Calculated properties

crystal  space group  system  theory  remark  heat of formation [eV/atom]  experiment
wurtzite InN  P63mc  -  PBEsol  -  -0.01  formation enthalpy -17 kJ/mol (298 K, Barin thermochemical tables)
NaP2BiSe6  P21  -  PBEsol  doubtful: it includes the strain energy of another functional's geometry  -0.34  -
Cd2Zn2SiGeS8  C2/m  -  r2SCAN  -  -0.58  -
Mg4H2O5  P-3m1  -  SevenNet-0+D3(BJ) (machine-learned potential)  -  -2.39  -
NaLiTa2O6  R3  -  PBE  -  -2.75  -
Ba2CoNiO5  P4/mmm  -  TPSS  doubtful: it includes the strain energy of another functional's geometry  -1.72  -
Ca12Bi2PSb3O3  Fmm2  -  SevenNet-0+D3(BJ) (machine-learned potential)  -  -1.69  -
HfTiS4  Pc  -  PBE  -  -1.31  -
YInN2  I41/amd  -  MACE-MPA-0 (machine-learned potential)  -  -0.73  -
β-Si3N4  P63/m  -  LDA  doubtful: it includes the strain energy of another functional's geometry  -1.40  formation enthalpy -1.226 eV/atom (powder, 298.15 K, fluorine combustion calorimetry)
CsTlClI  P4mm  -  PET-OMat-S (machine-learned potential)  -  -1.44  -
In3GaSe3S  Cm  two-dimensional (2D) nanosheet, number of layers: 1  PET-OMat-S+D3(BJ) (machine-learned potential)  -  -0.45  -
MoSTe  R3m  -  r2SCAN+D3(BJ)  -  -0.63  -
quartz (silica)  P3221  -  PBE  doubtful: it includes the strain energy of another functional's geometry  -2.79  formation enthalpy -910.7 kJ/mol, or -3.1463 eV/atom (α-quartz, 298 K)
H4SnN2F2  C2/m  sheet, 1 layer  SevenNet-l3i5+D3(BJ) (machine-learned potential)  -  -1.00  -
Mg3CdO4  Pm-3m  -  r2SCAN  -  -2.44  -
CdZnSb3I  Cc  -  LDA  -  -0.19  -
Ti2MoWFe8  P3m1  -  PET-OMat-S (machine-learned potential)  -  -0.14  -
HfPt2Se6  C2/m  -  PBE  doubtful: it includes the strain energy of another functional's geometry  -0.67  -
PbAlGaO4  Cc  -  LDA  doubtful: it includes the strain energy of another functional's geometry  -2.27  -
TiTaSi2  Immm  -  PW91  doubtful: it includes the strain energy of another functional's geometry  -0.37  -
Sc2TiSiO7  Cm  -  RPBE  doubtful: it includes the strain energy of another functional's geometry  -3.08  -
AlB3N2P2  Cm  -  PET-OMAD-S+D3(BJ) (machine-learned potential)  -  -0.32  -
Pb2SSe  P4/mmm  -  MS2  doubtful: it includes the strain energy of another functional's geometry  -0.53  -
YSc2InN4  I4/mmm  -  PBEsol  -  -1.40  -
PtPI  P3m1  -  PET-OMAD-S (machine-learned potential)  doubtful: it includes the strain energy of another functional's geometry  -0.20  -
BaCaGa8  Cmmm  -  LDA  doubtful: it includes the strain energy of another functional's geometry  -0.40  -
Sc2PCl3  P4/mmm  -  PBE  -  -1.63  -
Cd3Mg2ZnS4Se2  P3m1  -  PBE  -  -0.89  -
Sc5InN6  Cmmm  -  vdW-DF-cx  doubtful: it includes the strain energy of another functional's geometry  -1.97  -
BiSbTe3  P2/m  -  PBE+D3(BJ)  -  -0.18  -
PdTeSe  P3m1  -  BLYP  doubtful: it includes the strain energy of another functional's geometry  -0.16  -